Q: What does PBEsol give for vanadium niobium oxide (VNbO4) in P2_1 (uniaxially strained by +3% along [100])?
A: The volume is 10.9 A^3/atom.

Task: estimate the GFN1-xTB (tight binding) result for AlB3P4 in Imm2 (2 GPa).
Answer: volume 16.9 A^3/atom

Task: estimate the PET-OMat-S (machine-learned potential) result for lithium metaniobate in C2/m (uniaxially strained by -0.8% along [010]).
Answer: volume 12.9 A^3/atom
As measured, unstrained LiNbO3 (R3c) has a volume of 10.61 Å³/atom (293 K, diffraction).

Task: estimate the PBE result for AlBN2 in P3m1 (uniaxially strained by -1.2% along [0001]) (remark: without LO-TO splitting).
Answer: ω_max(Γ) 1042 cm-1